Simulation summary

We ran PET-OMat-S (machine-learned potential) on In2GaAl3P6 in P-4m2 (-2% biaxial strain in the (110) plane) and found that its E(ε) − E(0) is 6.413 meV per atom and its mean in-plane normal stress in the tension-positive convention is -2.338 GPa.

When ClIn2N in P3m1, no. 156 is calculated with rVV10, the ΔEf is -0.19 eV per atom.

We ran DFT-PBE on HgLa2O6Sn in R-3, no. 148 and found that its ΔEf is -2.23 eV per atom.

When 3R-MoSe2 (-0.75% biaxial strain in the (0001) plane) is calculated with DFT (LDA), the atomic volume is 19.1 Å³/atom.

When Sc4In2AlN7 in R3m (+1.5% uniaxial strain along [0001], other dimensions held) is calculated with PET-OMat-S (machine-learned potential), the E(ε) − E(0) is 3.005 meV per atom and the uniaxial stress (tension positive) is 5.553 GPa.

When ScBN2 in Pmm2 is calculated with vdW-DF2, the hole eff. mass (directional harmonic avg.) is 1.184 m_e.

We ran DFT-PBE on a two-dimensional structure of ordered NbPtS2Te1.5Se0.5 and found that its calculated E_gap is 0.00 eV.

When CuHfN2Na in P-4m2, no. 115 is calculated with DFT-PBE, the atomic volume is 15.8 Å³/atom.

When CdHg2Te3 in C2, no. 5 (+1.5% uniaxial strain along [100]) is calculated with DFT-PBEsol, the electron effective mass is 0.37 m_e.

We ran DFT-r2SCAN on siderite (CFeO3) in R-3c, no. 167 (-1.5% uniaxial strain along [1-100]) and found that its total magnetic moment per atom is 0.80 μB per atom.

We ran DFT-r2SCAN on YIr2Si2 in I4/mmm and found that its calculated E_gap is 0.00 eV. Experimentally, YIr2Si2 (P4/nmm) has a band gap of 0 eV (a metal, no gap).

When Tl in Fm-3m, no. 225 is calculated with CHGNet 0.3.0 (machine-learned potential), the atomic volume is 31.6 Å³/atom. Experimentally, Tl (P63/mmc) has a volume of 28.57 Å³/atom (297 K, diffraction).

We ran DFT-PBEsol on Ge2Si4W3 in Fmm2, no. 42 (+2.4% uniaxial strain along [010]) and found that its lattice parameter a is 4.574 angstrom, its b-axis lattice constant is 14.08 angstrom, its c is 7.917 angstrom, its ρ is 10.54 g cm⁻³, its average nearest-neighbour interatomic distance is 2.610 angstrom and its shortest bond length from W to its first coordination sphere is 2.615 angstrom.

We ran HSE06@PBE on a two-dimensional structure of ordered Sn0.5Si0.5SSe (+3% biaxial strain in its plane) and found that its calculated lowest direct bandgap is 1.358 eV.

When a two-dimensional structure of ordered Mo0.25W0.75Se2 (+2% biaxial strain in its plane) is calculated with SevenNet-l3i5 (machine-learned potential), the E(ε) − E(0) is 10.56 meV per atom and the average in-plane stress σ2D (+ tensile, − compressive) is 2.552 N/m.

When O6Pb3Te in P21/m, no. 11 is calculated with rev-vdW-DF2, the ΔEf is -1.16 eV per atom.

We ran SevenNet-0 (machine-learned potential) on MgZnSbI in P3m1 (remark: doubtful: it relaxed to a cell whose proportions differ from the given one's by over 8%) and found that its ΔEf is -0.38 eV per atom.

When Cr5Te8 in P-3m1, no. 164 (-1% biaxial strain in the (0001) plane) is calculated with DFT-PBE, the total magnetic moment per atom is 1.10 μB per atom. In the lab, unstrained CrTe1.6 (alloy, C2/m) shows a saturation moment per atom of 0.9231 μB (saturation magnetization).

We ran DFT-HSE06 on AlCl3 in C2/m, no. 12 and found that its calculated lowest direct bandgap is 6.669 eV.

When α-NiS in P63/mmc (+2.4% biaxial strain in the (11-20) plane) is calculated with PBE+D2, the atomic volume is 13.2 Å³/atom. When unstrained NiS (P63/mmc) is measured, the volume is 13.71 Å³/atom (300 K, diffraction).

We ran DFT-PBEsol on La2MoN2O2 in P-6m2 (at 6 GPa) and found that its change in cell volume is -3.395 %.

When ordered Sn0.5Si0.5O2 in I41md, no. 109 is calculated with SevenNet-0 (machine-learned potential), the ΔEf is -2.02 eV per atom.

We ran DFT-r2SCAN on CN5Zr6 in P2/m, no. 10 (+2.4% uniaxial strain along [100]) and found that its lattice parameter a is 5.789 angstrom, its b-axis lattice constant is 3.244 angstrom, its c is 7.920 angstrom, its ρ is 7.028 g cm⁻³, its average nearest-neighbour interatomic distance is 2.296 angstrom and its shortest bond length from N to its first coordination sphere is 2.284 angstrom.

When MoVTe4 in P-6m2 (+1.5% biaxial strain in the (0001) plane) is calculated with rev-vdW-DF2, the lattice parameter a is 3.612 angstrom, the c is 13.60 angstrom, the ρ is 7.101 g cm⁻³, the average nearest-neighbour interatomic distance is 2.727 angstrom, the shortest bond length from Te to its first coordination sphere is 2.708 angstrom and the d_max from Te to its first coordination shell is 2.745 angstrom.

We ran DFT (LDA) on C2Mn5ScSn2 in I4/mmm, no. 139 and found that its DOS near EF (about ±0.2 eV) is 1.301 states/eV per atom, its spin polarization P close to the Fermi level is -11.35 % and its highest spin moment of any atom is 2.598 μB.

When Fe5CoNi2B8 in Pm (+1% uniaxial strain along [100]) is calculated with DFT-PBEsol, the d_max from Co to its first coordination shell is 2.122 angstrom and the average transverse strain is -0.341 %.

We ran DFT-PBEsol on HfS6Se2Sn3 in Cm, no. 8 and found that its electron effective mass is 0.39 m_e.

We ran DFT (LDA) on Cs2HgF4 in I4/mmm (-3% biaxial strain in the (001) plane) (remark: without LO-TO splitting) and found that its ω_max(Γ) is 454 1/cm.

When a two-dimensional structure of S2Se4Sn3 (+1.6% biaxial strain in its plane) is calculated with optB88-vdW, the hole eff. mass (directional harmonic avg.) is 0.455 m_e, the E(ε) − E(0) is 5.060 meV per atom and the average in-plane stress σ2D (+ tensile, − compressive) is 1.143 N/m.

We ran DFT-r2SCAN on BrClCs2I4Sn in I4mm, no. 107 and found that its electron effective mass is 0.34 m_e.

When ordered Ba0.5Sr0.5Zr0.5Ti0.5O3 in Pmm2, no. 25 (+4.5% biaxial strain in the (001) plane) is calculated with rigid-ion Morse (force field) (remark: doubtful), the E(ε) − E(0) is 52.72 meV per atom and the mean in-plane normal stress in the tension-positive convention is 12.46 GPa.

We ran HSE06@PBE on ordered Mg0.2Cd0.8O in Cm, no. 8 and found that its calculated E_gap is 1.42 eV.